First-principles data

1. NiCuZn2 (Pmmm, orthorhombic), (110)-oriented surface, film 8.3 angstroms in thickness: GGA-PBEsol calculated band gap 0.00 eV
2. RbSrCO3F, (11-20) film, t ≈ 8 Å, outermost O atoms replaced with S: HSE06@PBE calculated band gap 4.23 eV
3. hexagonal InGaO3 (P63/mmc), (10-10) surface, 11.4 Å film: LDA calculated band gap 1.16 eV [measured: bulk InGaO3 (β-Ga2O3 type, C2/m): band gap 3.3 eV (approximate)]
4. HfSSe (P3m1, trigonal), sheet, 2 ML: rVV10 calculated band gap 0.69 eV
5. ordered Hg0.25Zn0.75S (Cm, monoclinic): GGA-PBE calculated band gap 1.09 eV
6. PdPb2 (I4/mcm, tetragonal), (101)-oriented surface, film 9.1 angstroms in thickness: r²SCAN calculated band gap 0.00 eV [measured: bulk PdPb2 (C16, I4/mcm): band gap 0 eV (a metal, no gap)]
7. InGaAl2O6 (R3, rhombohedral): vdW-DF-cx calculated band gap 2.90 eV
8. 3R-MoSe2 (R3m): rVV10 calculated band gap 0.80 eV [measured: MoSe2 (3-layer polytype, R3m): optical gap 1.51 eV (nanostructure, 2 layers, photoluminescence)]
9. brownmillerite Sr2In2O5 (Ima2, orthorhombic): mBJ calculated band gap 2.60 eV
10. Ga4AlPAs4 (Cm, monoclinic), (010)-oriented surface, film 6.0 angstroms in thickness: HSE06@PBE calculated band gap 0.86 eV
11. In8Al4P10SbAs (Cm, monoclinic): HSE06@PBE calculated band gap 1.42 eV
12. CuPt-ordered InGaP2 (R3m), (11-20) surface, 4.0 Å film: HSE06@PBE calculated band gap 2.53 eV [measured: bulk Ga0.5In0.5P (CuPt-ordered, R3m): band gap 1.85 eV (298 K, ordered alloy, smallest gap observed)]
13. CSi3 (R3m), (11-20) surface, 6.7 Å film: WC calculated band gap 0.00 eV
14. rock-salt CsCl, (001)-oriented surface, film 13.8 angstroms in thickness: vdW-DF-C09 calculated band gap 5.04 eV [measured: bulk CsCl (Pm-3m): band gap 8.2 eV]
15. CdCl2 (Pnnm): r²SCAN calculated band gap 3.32 eV [measured: CdCl2 (R-3m): band gap 6.4 eV (single crystal, near-normal-incidence reflectance)]
16. diamond-cubic Ge (Fd-3m): SCAN calculated band gap 0.15 eV